BeGaAlTe4 (beryllium gallium aluminum telluride) in #82, -0.8% biaxial strain parallel to (001); HSE06; perpendicular strain ε_⊥ along the (001) normal 0.642 %
HfTi3P4 in Pm-3m; HSE06 (remark: without LO-TO splitting); highest Γ-point phonon frequency 414 cm^-1
NbSi3C3Sn in #6; PET-OMAD-S (machine-learned potential); atomic volume 14 Å³/atom
Li2CdPbO4 (lithium cadmium lead oxide) in #121; PBEsol; average electron effective mass 0.19 m_e
L12 TaCo3; HSE06; density of states within about 0.2 eV of the Fermi energy 0.340 states/eV per atom; mean magnitude of the group velocity on the Fermi surface 4.508 10⁵ m/s
CsRbCaH4 (cesium rubidium calcium hydride) in #107; PBEsol; bulk modulus B_0 18 GPa
ordered NaSn0.5Ge0.5Cl3 in #146; LDA; m_h* (harmonic average over directions) 0.683 m_e
YRhCuZn intermetallic in #216; SevenNet-0 (machine-learned potential); G_Hill 9.91 GPa; VRH-averaged elastic modulus E 28.78 GPa; C11 108.0 GPa; C12 95.35 GPa; C44 13.36 GPa; Poisson's ratio from the Hill-averaged bulk and shear moduli 0.452
TiMnRhGe in F-43m, +1.6% biaxial strain in the (001) plane; PBEsol; softest optical mode frequency at q = 0 (negative if unstable) 202.8 cm^-1
RbKNaSb (rubidium potassium sodium antimonide) in #216; MACE-MPA-0 (machine-learned potential); bulk modulus B_0 13 GPa
Ba2HFBr2 in P-4m2; DD-r2SCANH; theoretical bandgap energy 6.2 eV
cinnabar cadmium telluride; PBEsol (remark: without LO-TO splitting); highest Γ-point phonon frequency 169 cm^-1 [experimental value: CdTe (F-43m): highest zone-centre phonon 141 cm⁻¹ (Raman scattering)]
sulfur trioxide (SO3) in #14; PET-OMat-S+D3(BJ) (machine-learned potential) (remark: without LO-TO splitting); highest Γ-point phonon frequency 1431 cm^-1
Rb2WO2F4 in C2/m; PET-OMat-S (machine-learned potential); atomic volume 18 Å³/atom
Sr2CrNbO6 in C2/m, +2% uniaxial strain along [010]; HSE06 (remark: not the ground state); theoretical bandgap energy 3.3 eV [experimental value: unstrained Sr2CrNbO6 (Fm-3m): band gap 2.36 eV (diffuse reflectance)]
Ti3Sn2S5Se5 in P3m1, at 6 GPa; r2SCAN+D3(BJ); softest optical mode frequency at q = 0 (negative if unstable) 24.94 cm^-1
Ba2SrO3 (barium strontium oxide) in #63, at 6 gigapascals; PBEsol (remark: without LO-TO splitting); highest Γ-point phonon frequency 476 cm^-1
L11 PtPd; SOGGA; atomic volume 15 Å³/atom
TaSiAs in #129; HSE06 (remark: doubtful: it includes the strain energy of another functional's geometry); ΔH_f -0.6 eV per atom
ordered Sc0.25Ga0.5Al0.25N in #10; MACE-MPA-0 (machine-learned potential); atomic volume 10 Å³/atom
strontium triarsenide (SrAs3) in #12; SevenNet-l3i5 (machine-learned potential); maximum zone-centre vibrational frequency of the computational cell 217.4 cm^-1
Cd2OTe in #122, biaxially strained by +3% in the (001) plane, cell otherwise fixed; PBEsol; theoretical bandgap energy 0.0 eV
ordered HfSi0.5Ge0.5O4 in #21; SevenNet-l3i5+D3(BJ) (machine-learned potential) (remark: without LO-TO splitting); highest Γ-point phonon frequency 890 cm^-1
Ga2AlB3N2As4 in #8; PET-MAD-S 1.6 (machine-learned potential) (remark: without LO-TO splitting); highest Γ-point phonon frequency 911 cm^-1